First-principles data

Calculations on the strontium copper nitride Sr2CuN2 in I4/mmm, #139 with r2SCAN yield a volume per atom of 18.2 Å³/atom.
Calculations on Rh2PtCuAl4 intermetallic in R-3m, #166 with PBEsol yield a volume per atom of 13.4 Å³/atom.
Calculations on GeSi10C in P3m1, #156 (+0.75% equibiaxial strain in (11-20)) with MACE-MPA-0 (machine-learned potential) yield a volume per atom of 19.3 Å³/atom.
With r2SCAN+rVV10, we obtain for Ta2MoCN2 in Ama2, #40 a volume per atom of 11.2 Å³/atom.
Calculations on the barium lanthanum telluride BaLaTe2 in R-3m, #166 with LDA yield a volume per atom of 35.6 Å³/atom.
With HSE06, we obtain for Ga3AlN2SbP in Cm, #8 a volume per atom of 16.8 Å³/atom.
Calculations on niobium monocarbide in Amm2, #38 with MACE-MPA-0 (machine-learned potential) yield a volume per atom of 11.8 Å³/atom. In experiments on NbC (Fm-3m), the volume is 11.16 Å³/atom (diffraction).
With PET-MAD-S 1.6 (machine-learned potential), we obtain for rock-salt tin(II) telluride in Fm-3m, #225 ([110] axis strained uniaxially by +3%) a volume per atom of 32.9 Å³/atom. As measured, unstrained SnTe (Fm-3m) has a volume of 31.45 Å³/atom (diffraction).
With HSE06, we obtain for the rubidium sodium potassium hydride Rb2NaKH4 in Cmmm, #65 a volume per atom of 23.3 Å³/atom.
Calculations on IrRu in Pm-3m with HSE06 (remark: doubtful) yield a volume per atom of 14.8 Å³/atom.
With r2SCAN-L, we obtain for rutile GeO2 in P42/mnm (-1% uniaxial strain along [110]) a volume per atom of 9.4 Å³/atom. Experiment gives unstrained GeO2 (P42/mnm) a volume of 9.26 Å³/atom (diffraction).
Calculations on the cadmium zinc oxide Cd5ZnO6 in P-4m2, #115 with HSE06 yield a volume per atom of 19.0 Å³/atom.
Calculations on the francium palladium hydride Fr2PdH6 in Fm-3m, #225 with PET-MAD-S 1.6 (machine-learned potential) yield a volume per atom of 23.7 Å³/atom.
With MS-B86bl, we obtain for YZrInAl in P4mm a volume per atom of 22.9 Å³/atom.
With MACE-MPA-0 (machine-learned potential), we obtain for SrMgZnN2 in I4mm a volume per atom of 16.3 Å³/atom.
Calculations on the strontium barium silicide SrBaSi in P42/mmc, #131 with LDA yield a volume per atom of 36.6 Å³/atom.
Calculations on the barium gold gallium germanide BaAu2GaGe in F222, #22 with HSE06 yield a volume per atom of 23.3 Å³/atom.
With PBEsol, we obtain for Ga3AlPAs3 in P3m1 (+2% biaxial strain in the (0001) plane) a volume per atom of 22.8 Å³/atom.
Calculations on Zr4PdHg intermetallic in P4/mmm, #123 with r2SCAN+SOC yield a volume per atom of 21.2 Å³/atom.
Calculations on HgZnSTe in I212121, #24 ([001] axis strained uniaxially by +1.5%) with vdW-DF3-opt2 yield a volume per atom of 27.1 Å³/atom.
With SevenNet-0 (machine-learned potential), we obtain for Sr2AuGa3 in P-6m2 a volume per atom of 26.4 Å³/atom.
With PBEsol, we obtain for In2Al2NAs3 in P3m1, #156 a volume per atom of 22.1 Å³/atom.
Calculations on lead scandium niobate in P4/mmm, #123 with r2SCAN yield a volume per atom of 13.4 Å³/atom.
With PET-OMat-S (machine-learned potential), we obtain for the silver copper gallium oxide AgCuGa2O4 in P-6m2, #187 (-3.6% equibiaxial strain in (0001)) a volume per atom of 11.3 Å³/atom.
Calculations on MoW3Se12 in R-3 with PBEsol yield a volume per atom of 21.5 Å³/atom.
With r2SCAN, we obtain for LiZrNO in P-6m2 a volume per atom of 12.2 Å³/atom.
With r2SCAN, we obtain for Ga4Al2BAs7 in R3m, #160 a volume per atom of 21.5 Å³/atom.
Calculations on LaPtZn intermetallic in P63/mmc, #194 with SevenNet-l3i5 (machine-learned potential) (remark: doubtful: it relaxed to a cell whose proportions differ from the given one's by over 8%) yield a volume per atom of 22.3 Å³/atom.
With r2SCAN, we obtain for GaAl3N3As in Cm, #8 (at 6 GPa) a volume per atom of 12.8 Å³/atom.
With r2SCAN+rVV10, we obtain for LaNi4Zn2 intermetallic in I4/mmm, #139 a volume per atom of 14.0 Å³/atom.
With PET-OMat-S (machine-learned potential), we obtain for Ba4Ir2Pt2C3N in Fmmm a volume per atom of 22.3 Å³/atom.
With r2SCAN, we obtain for Mg2SbN in R-3m a volume per atom of 16.7 Å³/atom.